Ag6InSn (Cmmm, No. 65), 1/1 SL / PET-OMat-S (machine-learned potential) / mean atomic volume: 19.2 Å³/atom
Au2InSn (P-6m2, No. 187), 1/1 SL / AM05 / mean atomic volume: 22.0 Å³/atom
rock-salt NbC (Fm-3m) / DFT (r2SCAN) / mean atomic volume: 11.3 Å³/atom; vs expt.: volume 11.16 Å³/atom (diffraction)
Li2Lu2Pd2SiGe (P3m1), 3 + 3 superlattice / hybrid DFT (HSE06) / mean atomic volume: 16.2 Å³/atom